First-principles data

trigonal Y₈Ir (P3̄m1, trigonal)
functional: DFT (PBEsol)
rigidity modulus: 20 GPa
Young modulus: 52 GPa

tetragonal LaSc₁₈Hf₅N₂₄ (I4/mmm, tetragonal)
functional: DFT (r2SCAN)
rigidity modulus: 168 GPa
Young modulus: 404 GPa

triclinic KH₂S₃ (P1̄, triclinic)
functional: DFT (r2SCAN)
rigidity modulus: 3 GPa
Young modulus: 8 GPa

La2YO4Br (P4/mmm)
functional: DFT (r2SCAN)
rigidity modulus: 28 GPa
Young modulus: 72 GPa

NaAuIn3Sn (Cmcm)
functional: DFT (r2SCAN)
rigidity modulus: 17 GPa
Young modulus: 46 GPa

Li8Th3ZrTe12 (P2)
functional: DFT (r2SCAN)
rigidity modulus: 15 GPa
Young modulus: 39 GPa

Zr4Mn3Fe3Ni2 (P-6m2)
functional: DFT (r2SCAN)
rigidity modulus: 75 GPa
Young modulus: 185 GPa

tetragonal CaBi₂O₆ (I4/m, tetragonal)
functional: DFT (r2SCAN)
rigidity modulus: 16 GPa
Young modulus: 46 GPa

orthorhombic ordered Cd₀.₆Zn₀.₄Te₀.₂Se₀.₈ (Imm2, orthorhombic)
functional: r2SCAN+rVV10
rigidity modulus: 19 GPa
Young modulus: 51 GPa

tetragonal ordered Mg₀.₂Cd₀.₄Zn₀.₄Se (I4̄m2, tetragonal)
functional: r2SCAN+rVV10
rigidity modulus: 19 GPa
Young modulus: 52 GPa

BeV2O6 (I41/acd)
functional: DFT (PBEsol)
rigidity modulus: 16 GPa
Young modulus: 45 GPa

Ag2MgHfO4 (C2/c)
functional: DFT (r2SCAN)
rigidity modulus: 38 GPa
Young modulus: 104 GPa

monoclinic La₂PtGe (P2₁/m, monoclinic)
functional: DFT (r2SCAN)
rigidity modulus: 27 GPa
Young modulus: 72 GPa

rhombohedral cadmium hydroxychloride (R3̄m, rhombohedral)
functional: r2SCAN+rVV10
rigidity modulus: 15 GPa
Young modulus: 39 GPa

magnesium aluminate spinel
functional: DFT (r2SCAN)
rigidity modulus: 108 GPa
Young modulus: 275 GPa
experiment: shear modulus = 108.5 GPa (cubic), Young's modulus = 272 GPa (294 K, impulse excitation of vibration)

Ir3CdSn4 (Pmn21)
functional: DFT (LDA)
rigidity modulus: 47 GPa
Young modulus: 127 GPa

tetragonal Fe₃Co (P4₂/mmc, tetragonal)
functional: DFT (r2SCAN)
rigidity modulus: 103 GPa
Young modulus: 263 GPa

trigonal Ti₂Cd₂O (P3̄m1, trigonal)
functional: DFT (r2SCAN)
rigidity modulus: 59 GPa
Young modulus: 151 GPa

trigonal BaSc₁₂Al₆N₉ (P3̄1m, trigonal)
functional: DFT (r2SCAN)
rigidity modulus: 43 GPa
Young modulus: 108 GPa

orthorhombic NH₄Cd₂ClF₄ (Pnma, orthorhombic)
functional: r2SCAN+rVV10
rigidity modulus: 20 GPa
Young modulus: 53 GPa

Be3TaN3 (P63/mmc)
functional: DFT (r2SCAN)
rigidity modulus: 222 GPa
Young modulus: 521 GPa

trigonal V₁₀FeAl (P3̄m1, trigonal)
functional: DFT (r2SCAN)
rigidity modulus: 53 GPa
Young modulus: 140 GPa

trigonal CoPt₂ (P3̄m1, trigonal)
functional: DFT (r2SCAN)
rigidity modulus: 93 GPa
Young modulus: 248 GPa

TaMo2C3 (P-62m)
functional: DFT (r2SCAN)
rigidity modulus: 208 GPa
Young modulus: 520 GPa